{"formula": "Mo5RuAl2", "sg": "P-4m2, tetragonal", "xc": "SevenNet-0 (machine-learned potential)", "bulk elastic modulus [GPa]": 241}
{"formula": "PtPdFe2", "sg": "Pmmm, orthorhombic", "xc": "PET-OMat-S (machine-learned potential)", "bulk elastic modulus [GPa]": 161}
{"formula": "antiperovskite Sc3InC", "xc": "r2SCAN", "bulk elastic modulus [GPa]": 103}
{"formula": "Y2ScAlN4", "sg": "I4/mmm, tetragonal", "xc": "SevenNet-l3i5 (machine-learned potential)", "bulk elastic modulus [GPa]": 182}
{"formula": "CsCl-type IrGa", "xc": "PBEsol", "remark": "doubtful: differences from other cells or methods may come from unequal k-meshes, smearings or other settings", "bulk elastic modulus [GPa]": 250}
{"formula": "W2TaSi3", "sg": "Cm", "xc": "PET-OMAD-S (machine-learned potential)", "bulk elastic modulus [GPa]": 215}
{"formula": "RuTaO4", "sg": "Cmmm, orthorhombic", "xc": "PET-OMat-S (machine-learned potential)", "bulk elastic modulus [GPa]": 215}
{"formula": "B1 ZrN", "xc": "optB88-vdW", "bulk elastic modulus [GPa]": 254, "experimental value": "bulk modulus 216 GPa (single crystal, from measured single-crystal elastic constants)"}
{"formula": "ZnO", "sg": "R-3m, rhombohedral", "case": "on the lattice of NiO", "xc": "MACE-MPA-0 (machine-learned potential)", "bulk elastic modulus [GPa]": 240, "experimental value": "unstrained ZnO (zincite, P63mc): bulk modulus 139.4 GPa (polycrystal, 298 K, adiabatic, 99% dense, ultrasonic interferometry)"}
{"formula": "Ga2PAs", "sg": "P-4m2, tetragonal", "case": "on the lattice of In2PAs", "xc": "PET-OMat-S (machine-learned potential)", "bulk elastic modulus [GPa]": 17}
{"formula": "VNbCSi", "sg": "R3m, rhombohedral", "xc": "MACE-MPA-0 (machine-learned potential)", "bulk elastic modulus [GPa]": 176}
{"formula": "Mg2Co3Cu3C2", "sg": "P-4m2", "xc": "MACE-MPA-0 (machine-learned potential)", "bulk elastic modulus [GPa]": 160}
{"formula": "ZrW2MoN4", "sg": "P3m1, trigonal", "xc": "PET-OMAD-S (machine-learned potential)", "bulk elastic modulus [GPa]": 323}
{"formula": "InScAl2O6", "sg": "Cm, monoclinic", "xc": "MACE-MPA-0+D3(BJ) (machine-learned potential)", "bulk elastic modulus [GPa]": 132}
{"formula": "Sr2AuCrO4", "sg": "P4/mmm, tetragonal", "xc": "PET-OMat-S (machine-learned potential)", "remark": "not the ground state", "bulk elastic modulus [GPa]": 98}
{"formula": "hexagonal ZnSe", "xc": "PBEsol", "bulk elastic modulus [GPa]": 66, "experimental value": "ZnSe (zincblende, F-43m): bulk modulus 62.4 GPa"}
{"formula": "CsCl-type TiRu", "xc": "r2SCAN", "bulk elastic modulus [GPa]": 231}
{"formula": "FeSb3", "sg": "Im-3", "case": "on the lattice of RhSb3", "xc": "PBEsol", "bulk elastic modulus [GPa]": 66, "experimental value": "FeSb3 (skutterudite (CoAs3 type), Im-3): bulk modulus 86 GPa (powder, high-pressure XRD)"}
{"formula": "Lu2Sn2O7", "sg": "C2/m, monoclinic", "xc": "SevenNet-l3i5 (machine-learned potential)", "bulk elastic modulus [GPa]": 113}
{"formula": "SbGaAs2", "sg": "R3m", "xc": "SevenNet-0+D3(BJ) (machine-learned potential)", "remark": "doubtful: the cell is unstable against strain in DFT", "bulk elastic modulus [GPa]": 49}
{"formula": "9R Li", "xc": "PET-MAD-S 1.6 (machine-learned potential)", "bulk elastic modulus [GPa]": 13, "experimental value": "Li (Im-3m): bulk modulus 11.5 GPa (compressibility)"}
{"formula": "alpha-Sn", "sg": "Fd-3m, cubic", "xc": "SevenNet-0 (machine-learned potential)", "bulk elastic modulus [GPa]": 37, "experimental value": "bulk modulus 42.5 GPa (semiconducting form)"}
{"formula": "Sc3Tl", "sg": "Pm-3m, cubic", "xc": "SevenNet-l3i5 (machine-learned potential)", "bulk elastic modulus [GPa]": 70}
{"formula": "MnFeCo3Pt3", "sg": "P4mm", "xc": "PET-OMat-S (machine-learned potential)", "bulk elastic modulus [GPa]": 163}